Calculated properties

- K₄NaPa₃Se₈ (R3̄m): r²SCAN+rVV10 volume 29.5 Å³/atom
- K₃DyY₂O₆ (C2/m): r2SCAN meta-GGA volume 16.0 Å³/atom
- Tl₂SrFeBr₆ (P1̄): r²SCAN+U+rVV10 volume 32.4 Å³/atom
- Ba₂Ag₆AuZn (C2/m): r2SCAN meta-GGA volume 25.3 Å³/atom
- CdPb₂O₂At₂ (C2/m): r²SCAN+rVV10 volume 26.5 Å³/atom
- Mg₃₀CoCrO₃₂ (P4/mmm): r²SCAN+U volume 9.3 Å³/atom
- Cs₂Cu(CO₃)₂ (Fdd2): r²SCAN+U volume 17.5 Å³/atom
- Ti₁₂In₃Ge (Pmmm): r2SCAN meta-GGA volume 17.6 Å³/atom
- Li₂PtPoO₆ (Pnn2): r2SCAN meta-GGA volume 11.2 Å³/atom
- CsNa2As (Pmmn): r²SCAN+rVV10 volume 33.1 Å³/atom
- CaCrMnP₂ (I4̄m2): r2SCAN meta-GGA volume 17.6 Å³/atom
- SmPtF7 (P21/c): r2SCAN meta-GGA volume 14.6 Å³/atom
- LuAlSi (Cmcm): r2SCAN meta-GGA volume 18.3 Å³/atom
- Sr3Pd2Ag (Pnma): r2SCAN meta-GGA volume 29.1 Å³/atom
- Tl₃MnIn₃Cl₈ (R3̄m): r²SCAN+U+rVV10 volume 32.7 Å³/atom
- C10H15LiO2S (P-1): r²SCAN+rVV10 volume 9.0 Å³/atom
- Ca₂Ag₃GaAl₄ (P4̄m2): r2SCAN meta-GGA volume 20.5 Å³/atom
- VInSn₄ (P4/mcc): r2SCAN meta-GGA volume 24.3 Å³/atom
- Sr2Zn4SnSi3 (P-4m2): r2SCAN meta-GGA volume 20.3 Å³/atom
- C₁₅H₁₆BrNO₄ (P2₁): r²SCAN+rVV10 volume 9.6 Å³/atom
- Co₄Rh (I4/m): r2SCAN meta-GGA volume 11.6 Å³/atom
- Ba2In7Si (P-4m2): r2SCAN meta-GGA volume 29.4 Å³/atom
- Bi3AlSb2O11 (Pc): r2SCAN meta-GGA volume 12.5 Å³/atom
- BaAu2F8 (I422): r2SCAN meta-GGA volume 18.4 Å³/atom [lab value: BaAu2F8 (I-4): volume = 16.55 Å³/atom (diffraction)]
- K4Pu3TiSe8 (R-3m): r²SCAN+rVV10 volume 28.6 Å³/atom
- Bi₂AlS₄Br (C2/m): r²SCAN+rVV10 volume 23.7 Å³/atom
- SrSiS₃ (P2₁/c): r²SCAN+rVV10 volume 26.9 Å³/atom
- Mn₄Co₈Ga₃Ge (R3̄m): r2SCAN meta-GGA volume 11.4 Å³/atom
- AgTe₂Se (I4/mmm): r²SCAN+rVV10 volume 25.5 Å³/atom
- Ca₁₂Zn₅In (Immm): r2SCAN meta-GGA volume 31.0 Å³/atom
- Zn4AsPI2 (I-4): r²SCAN+rVV10 volume 26.0 Å³/atom
- Ra₂BiAmO₆ (C2/m): r2SCAN meta-GGA volume 17.3 Å³/atom